First-principles data

1. Sn2Si2Ge3C [Cm, no. 8], -1.5% biaxial strain in the (100) plane: PBE mean atomic volume 21.6 Å3/atom
2. KF [Fm-3m]: LDA mean atomic volume 17.3 Å3/atom [measured: volume 19.11 Å³/atom (diffraction)]
3. RbKAs2F12 [P-1]: r2SCAN mean atomic volume 14.4 Å3/atom
4. ordered Ge0.25Si0.75 [P3m1, no. 156], -2.4% biaxial strain in the (0001) plane: Tersoff (force field) mean atomic volume 19.9 Å3/atom
5. ordered In1.5Al0.5NSb [Cmm2, no. 35], at 1 GPa: r2SCAN mean atomic volume 21.9 Å3/atom
6. Lu2CoAl8 [P4/mmm]: PBEsol mean atomic volume 17.0 Å3/atom
7. hcp Co [P6_3/mmc, no. 194]: PBEsol mean atomic volume 10.4 Å3/atom [measured: volume 11.08 Å³/atom (diffraction)]
8. beta-BiI: LDA mean atomic volume 38.4 Å3/atom [measured: volume 39.78 Å³/atom (diffraction)]